Simulation summary

compound; symmetry; case; functional; remark; volume per atom [Å^3/atom]; experiment
Hf3MnCo2; P-3m1; -; PET-OMat-S (machine-learned potential); -; 15.6; -
Hg4Zn2Se5Te; P3m1; -; Stillinger-Weber (force field); -; 27.0; -
rhombohedral CaWO4; R-3m; -; DFT (r2SCAN); -; 11.3; CaWO4 (I41/a): volume 13.04 Å³/atom (298 K, diffraction)
tetragonal WO3; P4/ncc; -; PET-OMAD-S (machine-learned potential); -; 13.7; volume 13.74 Å³/atom (diffraction)
BaSr2Ti3O9; P-3m1; +0.8% biaxial strain in the (0001) plane; rigid-ion Morse (force field); -; 12.5; -
trigonal Ba3N2; P-3m1; -; DFT (PBEsol); -; 28.7; -
trigonal W2MoS5Te; P3m1; -; GFN1-xTB (tight binding); doubtful: it relaxed to a cell whose proportions differ from the given one's by over 8%; 17.4; -
HfTiAsSb; P3m1; P3m1 order with 25% unlike pairs; PET-OMAD-S (machine-learned potential); -; 20.1; -
tetragonal Fr2PtH4; I4/mmm; -; r2SCAN+rVV10; -; 24.6; -
LaMoO4; C2/c; -; MACE-MPA-0 (machine-learned potential); -; 14.2; -
triclinic C14H10Br4FeS9; P-1; -; PET-OMat-S+D3(BJ) (machine-learned potential); -; 15.8; volume 16.32 Å³/atom (296 K, diffraction)
MgLa2TaO6; R-3; -1% biaxial strain in the (11-20) plane; PET-MAD-S 1.6 (machine-learned potential); -; 12.4; -